Calculated properties

tetragonal KNaCdSe2 in #119 by r²SCAN+D3(BJ) → theoretical band gap 1.55 eV
rhombohedral Li4NBr in #166 by PET-MAD-S 1.6 (machine-learned potential) → G_VRH 29.30 GPa, E_Hill 70.07 GPa, elastic stiffness c11 84.32 GPa, elastic stiffness c12 24.22 GPa, elastic stiffness c13 13.05 GPa, elastic stiffness c33 77.77 GPa
Cd2SnSiAs4 in I-4 by PET-OMAD-S (machine-learned potential) → lowest q = 0 optical phonon frequency ν_opt (minus sign if imaginary) 40.83 1/cm
tetragonal MgSnN2 in #122 by r2SCAN → cell length a 4.828 Å, lattice constant c 9.569 Å, theoretical density 5.094 g/cc, average nearest-neighbour interatomic distance 2.080 Å, shortest N–neighbor distance in the first coordination shell 2.076 Å, longest center-to-vertex distance in the N coordination polyhedron 2.093 Å
tetragonal Sb in #139 by PBEsol+D3 → DOS within ~0.2 eV of EF 0.672 states/eV per atom, average vF 13.99 10⁵ m/s
cubic Co3PtN in #221 by HSE12 → theoretical band gap 0.00 eV
MnTe in Cmc21, -2.4% biaxial strain in the (100) plane by r2SCAN → net magnetic moment μ 0.00 μB/atom
cubic NaMgAs in #216 by AM05 → E_form -0.49 eV/atom
monoclinic MgCdZn2S4 in #8 by DD-RSH-CAM → theoretical band gap 3.82 eV
Ta2PtPd in Cmmm, +1% biaxial strain in the (001) plane by BEEF-vdW → atomic volume 16.8 Å3/atom
monoclinic MgTiO3 in #12, in the MgSiO3 lattice by GW (G₀W₀@r²SCAN) → theoretical smallest direct gap 6.460 eV; vs experiment: unstrained MgTiO3 (R-3): band gap = 3.7 eV (298 K)
rhombohedral MgSiO3 in #155 by r2SCAN → theoretical smallest direct gap 6.330 eV; vs experiment: MgSiO3 (enstatite, Pbca): band gap = 8.8 eV (300 K, normal-incidence specular reflectance)
rhombohedral MgGeN2 in #160, +3% biaxial strain parallel to (10-10), zero out-of-plane strain by HSE06 → theoretical smallest direct gap 1.101 eV; vs experiment: MgGeN2 (Pna21): band gap = 4.28 eV (film, optical transmittance)
hexagonal ordered W0.25Mo0.75Se2 in #187 by HSE06+D3(BJ) → E_form -0.73 eV/atom
Au2AgPd2Sn in P-4m2 by LDA → DOS within ~0.2 eV of EF 0.377 states/eV per atom
rhombohedral LaPdCuZn in #160, (11-20) in-plane biaxial strain of -2.4% by LDA → theoretical band gap 0.00 eV
Pd2SSe in P-4m2 by PBEsol (remark: without LO-TO splitting) → maximum zone-center phonon frequency (no LO-TO splitting) 386 1/cm
triclinic ZnInAlSeTe3 in #1 by SevenNet-l3i5 (machine-learned potential) → atomic volume 31.8 Å3/atom
SrHg2In2 in I4/mmm, on the lattice of SrHg2Al2 by r2SCAN → DOS within ~0.2 eV of EF 0.314 states/eV per atom
hexagonal Cd2MnSe3 in #186 by r2SCAN (remark: not the ground state) → lowest q = 0 optical phonon frequency ν_opt (minus sign if imaginary) 21.76 1/cm
Cu5AgO2 in Cm by PBEsol → compression modulus 124 GPa
rhombohedral RbGaH in #166 by r2SCAN → E_form -0.22 eV/atom
tetragonal Ga4BAs5 in #119 by GFN1-xTB (tight binding) (remark: without LO-TO splitting) → maximum zone-center phonon frequency (no LO-TO splitting) 512 1/cm
wurtzite AlAs in #186, -2.4% strain applied along the [0001] axis by SG4 → theoretical smallest direct gap 1.369 eV; vs experiment: unstrained AlAs (zinc blende, F-43m): smallest direct gap = 3.03 eV (300 K)
trigonal CsK2I3 in #164 by PET-MAD-S 1.6+D3(BJ) (machine-learned potential) → G_VRH 6.37 GPa, E_Hill 16.24 GPa, elastic stiffness c11 19.35 GPa, elastic stiffness c12 5.53 GPa, elastic stiffness c13 10.17 GPa, elastic stiffness c33 18.41 GPa
trigonal Ti2SSeTe2 in #156 by vdW-DF-C09 → lowest q = 0 optical phonon frequency ν_opt (minus sign if imaginary) 27.56 1/cm
orthorhombic MgZr3Pt2AgAl2 in #38 by HSE06 → DOS within ~0.2 eV of EF 0.256 states/eV per atom
BaB2SiO6 in R-3 by rSCAN (remark: doubtful: it includes the strain energy of another functional's geometry) → E_form -2.92 eV/atom
orthorhombic CaPbTi2O6 in #25 by PBEsol → lowest q = 0 optical phonon frequency ν_opt (minus sign if imaginary) 81.03 1/cm
tetragonal AuPdSn in #129 by PBEsol → compression modulus 130 GPa
cubic RhSn2 in #225 by r2SCAN → elastic stiffness c44 32.29 GPa, ν_VRH 0.364, longitudinal wave speed cL in a polycrystal 4.249 km/s, shear sound speed (polycrystalline) 1.966 km/s, θD from the mean sound velocity 237.6 K
CaAgMgSi2 in I-4m2 by PBEsol → lowest q = 0 optical phonon frequency ν_opt (minus sign if imaginary) 118.2 1/cm